Calculated properties

Within EAM (force field), Al2Pt3Cu2 in R3m (remark: doubtful: it relaxed to a cell whose proportions differ from the given one's by over 8%) is found to have a bulk elastic modulus of 154 GPa.
Within DFT-r2SCAN, La2FeNiO6 in R-3 (remark: doubtful: the run may have ended in a false, metastable or unconverged electronic or spin state) is found to have a density of states N(E) averaged over approximately EF ± 0.2 eV of 0.471 states/eV per atom, a spin polarization near EF of -99.88 % and a highest spin magnetic moment among all atomic sites of 2.103 μ_B.
Within DFT-HSE06, MgZn3SeTe3 in P3m1 is found to have an enthalpy of formation of -0.74 eV per atom.
K2Ge2Br4ICl in Pm was studied in DFT-PBEsol, where its mean atomic volume equals 33.2 Å³/atom.
Within B1WC, CCl2F2 (CFC-12) in Fdd2 (at 4 GPa) is found to have a calculated Eg^dir of 7.308 eV.
Within SevenNet-l3i5 (machine-learned potential), Hf6ZrTiP2 in P4/mmm is found to have an enthalpy of formation of -0.06 eV per atom.
Within PBEsol+DMFT, TiZr3S4Se4 in P3m1 (on the lattice of TiW3S4Se4) is found to have a largest paramagnetic-state d-shell local moment at long times of 0.000 μ_B, a maximum instantaneous local moment of a d shell of 1.492 μ_B and a mass enhancement factor of 1.008.
Within DFT-HSE06, MnGa2Al6 in P-62c (remark: doubtful: it includes the strain energy of another functional's geometry) is found to have an energy per atom referenced to the P-62m-ordered phase with 0% unlike pairs of 94.25 meV atom⁻¹.
CsTl2NbSe4 in I-42m was studied in DFT-r2SCAN, where its calculated Eg equals 2.42 eV.
Within PET-OMat-S (machine-learned potential), NiTi in P31m (-2% uniaxial strain along [0001]) is found to have a mean atomic volume of 13.5 Å³/atom. In the lab, unstrained NiTi (P21/m) shows a volume of 13.69 Å³/atom (diffraction).
Ru7In3 in C2/m was studied in DFT-r2SCAN, where its calculated Eg equals 0.00 eV.
Within r2SCAN0, Ba2SrWO6 in C2/m (+0.75% biaxial strain in the (010) plane) is found to have a calculated Eg^dir of 5.491 eV.
CaVO2H in P4/mmm was studied in SevenNet-l3i5 (machine-learned potential) (remark: doubtful: it relaxed to a cell whose proportions differ from the given one's by over 8%), where its G_Hill equals 37.65 GPa, its Hill-averaged Young's modulus equals 104.6 GPa, its maximum zone-centre phonon frequency ω_max of the modelled cell equals 1994 1/cm, its polycrystalline Poisson's ratio ν (Hill average) equals 0.389, its vL (polycrystal) equals 7.542 km/s and its transverse acoustic velocity vT in polycrystalline form equals 3.213 km/s.
PbHg2Se2Te in P3m1 was studied in DFT-r2SCAN, where its density equals 9.161 g/cc, its a equals 4.256 Å and its ⟨dNN⟩ (Hg site, 6-fold coordination) equals 2.952 Å.
Within r2SCAN0, Ba2CaO3 in P-3m1 is found to have a calculated Eg of 4.67 eV.
In3AlAs2Sb2 in P3m1 was studied in MACE-MPA-0 (machine-learned potential), where its wavenumber of the lowest-lying optical phonon at the Brillouin zone centre (negative if imaginary) equals 30.41 1/cm.
Within DFT-r2SCAN, Sn3O in P4/mmm is found to have a density of 6.825 g/cc, an average nearest-neighbor distance of 2.539 Å, an a of 4.691 Å, a cell parameter along the c axis of 4.115 Å and a ⟨dNN⟩ (O site, 4-fold coordination) of 2.345 Å.
Within MACE-MPA-0 (machine-learned potential), MgMo5Se8 in F-43m is found to have an enthalpy of formation of -0.26 eV per atom.
Zn3HgSe4 in Fmm2 (Aem2 order) was studied in DFT-HSE06, where its energy difference ΔE with respect to the Pmm2 ordered configuration equals -2.676 meV atom⁻¹.
Within r2SCAN+D3(BJ), CFN in Imm2 (remark: doubtful) is found to have a b of 4.315 Å.
Within DFT-HSE06, Al4GeSb2Se in I-42m is found to have a calculated Eg^dir of 1.376 eV and a directionally averaged hole effective mass (harmonic mean) of 0.230 m_0.
Within DFT-PBEsol, LaBiSc2O6 in Pmn21 is found to have a mean atomic volume of 13.0 Å³/atom.
Ti6Fe5Al in Immm (at 12 GPa) was studied in OFR2, where its calculated Eg equals 0.00 eV.
Mg3SSe2 in Immm was studied in DFT (LDA), where its median optical excitation energy equals 5.647 eV.
PdCo2B in Cmcm was studied in DFT-PBEsol, where its density of states N(E) averaged over approximately EF ± 0.2 eV equals 0.828 states/eV per atom, its spin polarization near EF equals -43.23 % and its highest spin magnetic moment among all atomic sites equals 1.155 μ_B.
Sr7In3O2 in Cmmm (+2% uniaxial strain along [100], other dimensions held) was studied in DFT-r2SCAN, where its calculated Eg equals 0.00 eV.
Within DFT-HSE06, CdTeMoO6 in P-421m is found to have a calculated Eg^dir of 4.412 eV. Experiment gives CdTeMoO6 (P-421m) a band gap of 3.59 eV (tetragonal).
ZrVS2Se2 in P-6m2 was studied in vdW-DF-cx, where its calculated Eg equals 0.00 eV.
Hf5ZrC2 in C2 (on the lattice of Hf5ZrO2) was studied in optB88-vdW, where its density of states N(E) averaged over approximately EF ± 0.2 eV equals 0.757 states/eV per atom.
Within DFT (LDA), RbCo2Se2 in I4/mmm is found to have a calculated Eg of 0.00 eV.
Within DFT-r2SCAN, Hf2MnRu3 in R-3m is found to have an enthalpy of formation of -0.45 eV per atom.
Within SevenNet-0 (machine-learned potential), NaGdRuH6 in F-43m is found to have a bulk elastic modulus of 68 GPa.